Computed values

Crystal, Space group, System, Functional, Remark, Result, experiment
hexagonal ordered Hf1.5Zr0.5NbN3, P-6m2, "neutral N-site vacancy (next to 3 Hf and 3 Nb), 48-atom cell, μ_i = μ_i(pure element)", DFT (PBEsol), -, formation energy 3.07 eV, -
hexagonal ordered Ta0.6Nb0.4N, P-6m2, "neutral N-site vacancy (next to 6 Nb), periodic cell with 40 atoms", DFT (PBEsol), -, density of states within about 0.4 eV of the Fermi level 0.217 states/eV per atom, -
monoclinic CuSn2As3(010) surface, Cc, 12.4 Å slab, optPBE-vdW, -, work function 4.67 eV, -
orthorhombic CuIrGeS4, Imma, "neutral S-on-Ir antisite, 28-atom cell, μ_i = μ_i(pure element)", mBEEF, doubtful: it includes the strain energy of another functional's geometry, formation energy 4.47 eV, -
orthorhombic Rb3AuSn4(001) surface, Pmmn, 13.1 Å slab, hybrid DFT (HSE06), -, calculated band gap 0.25 eV, -
Heusler FeCo2Ga, -, "Cd-on-Ga substitution, 1-in-8 replacement", DFT (r2SCAN), -, density of states within about 0.4 eV of the Fermi level 0.532 states/eV per atom; spin polarisation near the Fermi level -32.93 %; net spin moment of the cell 42.23 μB; largest spin moment on one atom 2.984 μB, -
tetragonal Mg4Rh3Cu(100) surface, I4/mmm, 10.9 Å slab, HISS, -, calculated band gap 0.00 eV, -
orthorhombic Sc6MnGa5, Immm, -, r2SCAN+SOC, -, density of states within about 0.4 eV of the Fermi level 0.369 states/eV per atom, -
β1-potassium hexafluorouranate(IV), -, "Ca-on-K substitution, 16.7% Ca doping", DFT (PBEsol), -, calculated widest gap near the Fermi level 4.401 eV; calculated gap between filled and empty levels 0.000 eV, -
orthorhombic TaVMo, Imma, -, DFT (PBEsol), -, formation energy -0.13 eV/atom, -
cubic Ti3Sb(111) surface, Pm-3m, 11.8 Å slab, DFT (PBEsol), -, density of states within about 0.2 eV of the Fermi level 1.377 states/eV per atom, -
monoclinic aluminum thiophosphate (AlPS4), C2/m, -, r2SCAN+D3(BJ), -, volume 20.2 Å³/atom, AlPS4 (P222): volume = 23.99 Å³/atom (diffraction)
monoclinic FePd2Pt2, Cm, -, DFT (PBEsol), -, formation energy -0.10 eV/atom, -
chalcopyrite AgInS2, I-42d, "Si substituting for Ag, 1 in 10", DFT (r2SCAN), -, substitution energy 2.60 eV, -
Cu2Sb-type manganese aluminum germanide, -, -, PBEsol+DMFT, -, largest lasting moment of a d shell in the paramagnet 1.792 μB; largest instantaneous moment of a d shell 2.486 μB, -
cubic TiMo2Al, F-43m, -, r2SCAN+rVV10, -, density of states within about 0.2 eV of the Fermi level 1.020 states/eV per atom; mean Fermi velocity 2.570 10⁵ m/s, -